Calculated properties

DFT (r2SCAN) run on MgLaNS in P4/mmm finished: lowest zone-center optical phonon frequency (negative if imaginary) = -306.4 cm^-1
PET-OMAD-S (machine-learned potential) run on CsLiZnTe2 in I-4m2 finished: elastic modulus C44 = 14.39 GPa, Poisson's ratio νH in the Hill approximation = 0.225, longitudinal wave velocity of the polycrystalline aggregate = 2.814 km/s, vt (polycrystal) = 1.677 km/s, Debye temperature (elastic) = 177.9 K
DFT-PBEsol run on HfTaMo2C4 in Cmmm finished: Debye temperature (elastic) = 628.7 K
hybrid DFT (HSE06) run on Li2PbGeSe3S in Cm finished: atomic volume = 23.6 A^3/atom
AM05 run on C15 TiCo2 in Fd-3m finished: lowest zone-center optical phonon frequency (negative if imaginary) = 21.20 cm^-1
HISS+SOC run on Hf3Ru2Ir in P4/mmm finished: mean density of states in a window of roughly ±0.2 eV centred on EF = 0.256 states/eV per atom
DFT (r2SCAN) run on K2SrSnS4 in I-42m, (001) plane strained biaxially by -3% finished: εs = 9.0
DFT-PBEsol run on Zr3C2 in P-3m1, (11-20) plane strained biaxially by -0.75% finished: mean density of states in a window of roughly ±0.2 eV centred on EF = 0.475 states/eV per atom, E_strain = 1.647 meV atom⁻¹, average in-plane normal stress (+ tensile, − compressive) = -2.371 GPa
hybrid DFT (HSE06) run on Ag2HgSnS4 in I-42m finished: atomic volume = 24.9 A^3/atom
HISS+SOC run on Ba2SrNP in P4/mmm finished: atomic volume = 29.1 A^3/atom
HISS run on InGa2BAs3P in Cm finished: atomic volume = 20.6 A^3/atom
DFT (r2SCAN) run on CrP2 in P6_3/mmc finished: hole effective mass (harmonic mean over directions) = 0.659 m₀
DD-RSH-CAM run on KNaTiF6 in P312, +3% biaxial strain in the (10-10) plane, other dimensions held finished: theoretical electronic band gap = 12.68 eV
DFT-PBEsol run on CaF2 in Fm-3m, +1% biaxial strain in the (110) plane finished: atomic volume = 13.4 A^3/atom [measured: unstrained CaF2 (Fm-3m): volume = 13.59 Å³/atom (298 K, diffraction)]
SCAN+rVV10 run on GaAl2Sb3 in P3m1, at 2 GPa finished: atomic volume = 28.0 A^3/atom
DFT (r2SCAN) run on CrMoRu in Imma (remark: doubtful) finished: enthalpy of mixing ΔH_mix from the Fd-3m end members Cr2Ru and Mo2Ru = 27.29 meV atom⁻¹
DFT-PBEsol run on K2RbBiF6 in R3, (11-20) plane strained biaxially by +2% finished: E_strain = 1.647 meV atom⁻¹, average in-plane normal stress (+ tensile, − compressive) = 0.623 GPa
DFT (r2SCAN) run on AgSb2Sn in P4mm finished: atomic volume = 24.6 A^3/atom
DFT (r2SCAN) run on Ga4PNSb2 in Pmm2 finished: lowest zone-center optical phonon frequency (negative if imaginary) = 33.53 cm^-1
hybrid DFT (HSE06) run on A15 Nb3Rh (remark: without LO-TO splitting) finished: top zone-centre optical mode = 327 cm^-1
DFT-PBEsol run on HfTiTaN3 in I4mm finished: mean density of states in a window of roughly ±0.2 eV centred on EF = 0.398 states/eV per atom, Hill shear modulus = 157.9 GPa, VRH Young's modulus = 401.1 GPa, elastic modulus C11 = 515.5 GPa, elastic modulus C12 = 298.1 GPa, elastic modulus C13 = 120.3 GPa
SevenNet-0 (machine-learned potential) run on MgIn2SeS2Te in P1 (remark: without LO-TO splitting) finished: top zone-centre optical mode = 287 cm^-1
MACE-MPA-0 (machine-learned potential) run on NaBHfO4 in I-4 finished: elastic modulus C44 = 9.45 GPa, Poisson's ratio νH in the Hill approximation = 0.328, longitudinal wave velocity of the polycrystalline aggregate = 4.091 km/s, vt (polycrystal) = 2.071 km/s, Debye temperature (elastic) = 286.5 K
DFT (r2SCAN) run on TiAuIn2 in P4/mmm finished: atomic volume = 19.1 A^3/atom